Computed values

cubic V [Im-3m], uniaxial [111] strain of +1.5% | TASK | ⟨vF⟩ 4.287 10⁵ m/s | Drude plasma energy ħω_p averaged over directions 8.358 eV | ωp (basal plane) 8.309 eV | Drude plasma energy ħω_p along the c axis 8.457 eV | direction-averaged resistivity scaling figure of merit (ρ0λ) 3.538 10⁻¹⁶ Ω m² | ρλ figure of merit for basal-plane transport 3.604 10⁻¹⁶ Ω m² [lab value: unstrained V (Im-3m): plasma energy 5.16 eV (Drude fit by eye to infrared optical constants), plasma energy 4.92 eV (from infrared Drude fit, optical), plasma energy 5.2 eV]
hcp Cd, at 6 GPa | r²SCAN+SOC (remark: doubtful) | ⟨vF⟩ 11.79 10⁵ m/s
tetragonal ZnMgAu2 [P4/mmm], cell parameters taken from Au2AgZn | PBEsol+SOC (remark: doubtful) | ⟨vF⟩ 10.74 10⁵ m/s
hexagonal Ga2Zr [P6/mmm], applied [0001]–[11-20] shear of +4.5% | HSE (remark: doubtful) | ⟨vF⟩ 5.523 10⁵ m/s
AuAgAl2 [P4/mmm] | SCAN (remark: doubtful) | ⟨vF⟩ 10.66 10⁵ m/s
cubic Ni3Hf [Pm-3m] | SOGGA | ⟨vF⟩ 1.485 10⁵ m/s | G_Hill 90.89 GPa | VRH-averaged elastic modulus E 237.5 GPa | second-order elastic constant C11 299.5 GPa | second-order elastic constant C12 157.4 GPa | second-order elastic constant C44 107.2 GPa
TiS [P63/mmc], -2.4% biaxial strain in the (10-10) plane | r²SCAN+rVV10 | ⟨vF⟩ 2.981 10⁵ m/s | total energy per atom referenced to zero strain 14.47 meV per atom | mean biaxial stress (tension positive) -6.842 GPa
orthorhombic AlRuW2 [Cmmm] | HISS (remark: doubtful) | ⟨vF⟩ 4.761 10⁵ m/s
monoclinic ZnW [P21/m] | optB88-vdW (remark: doubtful) | ⟨vF⟩ 4.923 10⁵ m/s
CsCl-type FeSi, (111) biaxial strain, ε∥ = +2%, ε⊥ = 0 | GGA-PBEsol (remark: doubtful) | ⟨vF⟩ 1.660 10⁵ m/s
rhombohedral AlAu3 [R-3m] | HSE12s (remark: doubtful) | ⟨vF⟩ 8.301 10⁵ m/s
cubic Zn2ZrTi [Fm-3m] | vdW-DF-cx (remark: doubtful) | ⟨vF⟩ 2.725 10⁵ m/s
Nb2MoZn [P4/mmm], -0.75% uniaxial strain along [110] | optB88-vdW (remark: doubtful) | ⟨vF⟩ 4.044 10⁵ m/s
V2MoFe [Fm-3m] | HISS (remark: doubtful) | ⟨vF⟩ 3.516 10⁵ m/s
orthorhombic SnZnPtRh [Pmmm] | MS0 (remark: doubtful) | ⟨vF⟩ 10.02 10⁵ m/s
rhombohedral GaOsSr2 [R3m] | GAM (remark: doubtful) | ⟨vF⟩ 3.057 10⁵ m/s
hexagonal AuCaB [P-6m2], cell parameters taken from CaIrB | LDA (VWN) (remark: doubtful) | ⟨vF⟩ 5.636 10⁵ m/s
tetragonal CuZr2Ge [P4/mmm], cell parameters taken from Ti2CuGe | r²SCAN (remark: doubtful) | ⟨vF⟩ 3.918 10⁵ m/s
tetragonal InPd2W [P4/mmm] | OFR2 (remark: doubtful) | ⟨vF⟩ 4.580 10⁵ m/s
hexagonal AuEuGe [P-6m2] | LDA (VWN) | ⟨vF⟩ 1.998 10⁵ m/s | spin polarisation near the Fermi level 72.96 % | highest spin moment of any atom 6.638 μB
Pd3Ag [Pm-3m] | vdW-DF2 (remark: doubtful) | ⟨vF⟩ 2.634 10⁵ m/s
orthorhombic CuPtMg2 [Cmmm], cell parameters taken from Mg2PtPd | HSE (remark: doubtful) | ⟨vF⟩ 10.24 10⁵ m/s
hexagonal SrBa [P63/mmc] | r²SCAN+SOC (remark: doubtful) | ⟨vF⟩ 2.299 10⁵ m/s
rhombohedral GaAuCaBa [R3m], cell parameters taken from BaCaIrGa | GGA-PBEsol (remark: doubtful) | ⟨vF⟩ 3.226 10⁵ m/s